First-principles data

orthorhombic CeMn2SiN in Cmcm, no. 63 by DFT (r2SCAN) => volume 15 Å³/atom
NiFe4Ti3O12 in P1 by r²SCAN+U => net magnetic moment 0.5 μB/atom
monoclinic KCuMn2O6 in C2/m, no. 12 by r²SCAN+U (remark: the magnetic order is undecided) => net magnetic moment 0.4 μB/atom
trigonal ScSiSe3 in P-31m, no. 162 by r²SCAN+rVV10 => net magnetic moment 0.0 μB/atom
hexagonal Na2O2 in P-62m, no. 189, metal: Na, role: anode by DFT (r2SCAN) => mean voltage with Na down to 0.05 V 1.68 V, capacity for Na down to 0.05 V 687 mAh/g, change of volume with Na down to 0.05 V 71 %
Ba3Cr2O8 in C2 by r²SCAN+U+rVV10 => formation energy -2.7 eV/atom
HfGeO4 in I41/a by hybrid DFT (HSE06) => volume 10 Å³/atom; vs expt.: volume 10.34 Å³/atom (diffraction)
trigonal Li3MgCd2P3 in P3m1, no. 156 by DFT (r2SCAN) => net magnetic moment 0.0 μB/atom